Simulation summary

Mn2Ni2N in Cmmm (at 3 GPa) was studied in PW91, where its net magnetization equals 1.22 Bohr magnetons per atom.
C15 TiBe2 (at 9 GPa) was studied in LAK, where its net magnetization equals 0.40 Bohr magnetons per atom.
Within DFT-PBEsol, hexagonal ordered Hf0.5Ti0.5N in No. 187 (-3% biaxial strain in the (10-10) plane, other dimensions held) is found to have a net magnetization of 0.11 Bohr magnetons per atom.
Within PBE+D3(BJ), orthorhombic NbW2VS8 in No. 25 (-1% uniaxial strain along [100]) is found to have a net magnetization of 0.11 Bohr magnetons per atom.
Within DFT (LDA), hexagonal NiMnP in No. 189 (+3% biaxial strain in the (0001) plane) is found to have a net magnetization of 0.72 Bohr magnetons per atom.
Within DFT-PBEsol, monoclinic Bi2MnSe4 in No. 12 is found to have a net magnetization of 0.71 Bohr magnetons per atom.
Within DFT (r2SCAN), FeCoNi in I4mm (+2% biaxial strain in the (100) plane) is found to have a net magnetization of 1.80 Bohr magnetons per atom. As measured, unstrained Fe0.3333Co0.3333Ni0.3333 (alloy, Fm-3m) has a saturation moment per atom of 1.7 μB (5 K, SQUID magnetometry).
Within DFT-PBE, cubic AlMn3C in No. 221 (spins alternating (111) planes) is found to have a net magnetization of 0.00 Bohr magnetons per atom. As measured, AlMn3C (Pm-3m) has a saturation moment per atom of 0.726 μB (powder, 77 K, Faraday balance).
orthorhombic Pt3Pd3CoMn in No. 25 was studied in DFT (r2SCAN), where its net magnetization equals 1.03 Bohr magnetons per atom.
monoclinic Ni8CoFe2Mn in No. 12 was studied in RPBE, where its net magnetization equals 1.30 Bohr magnetons per atom.
A sheet of AlBiMnTe4 was studied in RPBE, where its net magnetization equals 0.71 Bohr magnetons per atom.
PbCaRu2O6 in I-42m (-1% uniaxial strain along [100]) was studied in DFT-PBE, where its net magnetization equals 0.34 Bohr magnetons per atom.
L10 GaMn (+1% biaxial strain in the (001) plane) was studied in DFT (LDA), where its net magnetization equals 1.26 Bohr magnetons per atom.
cubic perovskite SrCoO3 in Pm-3m was studied in DFT-PBEsol, where its net magnetization equals 0.50 Bohr magnetons per atom. In experiments on it, the saturation moment per atom is 0.5 μB (cubic perovskite).
Within DFT (LDA), monoclinic MoBaP2O8 in No. 12 (-1% biaxial strain in the (001) plane) is found to have a net magnetization of 0.17 Bohr magnetons per atom.
Within DFT-PBEsol, orthorhombic PtCo3Cu2 in No. 65 is found to have a net magnetization of 0.84 Bohr magnetons per atom.